Compound; Space group; System; measured; Method; Remark; Highest-frequency Γ mode without LO–TO splitting [cm-1]
alpha-AlH3; -; -; -; PBEsol; without LO-TO splitting; 1935
Ag2Cd; I4/mmm, #139; -; -; PET-OMAD-S (machine-learned potential); without LO-TO splitting; 138
calcite CaCO3; -; -; CaCO3 (calcite, R-3c): highest zone-centre phonon = 1440 cm⁻¹ (powder, film, micro-Raman); r2SCAN+D3(BJ)-ATM; without LO-TO splitting; 1447
PtTe2; -; sheet, +1% biaxial strain in its plane; -; PBEsol; without LO-TO splitting; 180
CaSnZr2O6; P4/mmm; -; -; MACE-MPA-0 (machine-learned potential); without LO-TO splitting; 771
IrNi2Si6; P-3m1, #164; -; -; PET-OMat-S (machine-learned potential); without LO-TO splitting; 372
KBr; Pm-3m; at 8 GPa; KBr (Fm-3m): highest zone-centre phonon = 115 cm⁻¹ (film, far-infrared transmission); PBEsol; without LO-TO splitting; 164
WC-type NbN; -; +2.25% biaxial strain in (0001), no Poisson relaxation; -; PBEsol; without LO-TO splitting; 507